compound & symmetry & functional & mean atomic volume [Å^3/atom] & observed \\
\hline
NaAl2TaO6 & R-3 & PBEsol & 11 & - \\
monoclinic Na$_{2}$MgZrSe$_{4}$ & No. 10 & TM & 22 & - \\
trigonal BaTaSbO$_{6}$ & No. 149 & TM & 16 & - \\
Ta12OsRu3 & I4/mmm & PBEsol & 17 & - \\
GaAlBAs3 & Pm & PBEsol & 19 & - \\
tetragonal TaRh$_{5}$Ga$_{4}$ & No. 123 & PBEsol & 14 & - \\
trigonal PdNi$_{3}$GeSi & No. 156 & r2SCAN & 12 & - \\
YSc2CuAl3Ge2 & Amm2 & MACE-MPA-0 (machine-learned potential) & 18 & - \\
ThCuAsO & P4/nmm & MACE-MPA-0 (machine-learned potential) & 17 & - \\
trigonal Ti$_{6}$Sn$_{2}$O & No. 164 & PBEsol & 16 & - \\
triclinic MgHgZn$_{2}$Te$_{3}$Se & No. 1 & HSE06 & 30 & - \\
trigonal ordered Ta$_{0.25}$Nb$_{0.75}$Se$_{2}$ & No. 164 & r2SCAN+D3(BJ) & 22 & - \\
orthorhombic Y$_{3}$Ni$_{2}$Si$_{2}$ & No. 71 & PBEsol & 20 & - \\
Zr3TeSe5 & Cm & rev-vdW-DF2 & 26 & - \\
NbRh & P21/m & PET-OMAD-S (machine-learned potential) & 15 & NbRh (P4/mmm): volume = 15.38 Å³/atom (diffraction) \\
monoclinic In$_{3}$Ga$_{3}$P$_{4}$Sb$_{2}$ & No. 8 & PBEsol & 25 & - \\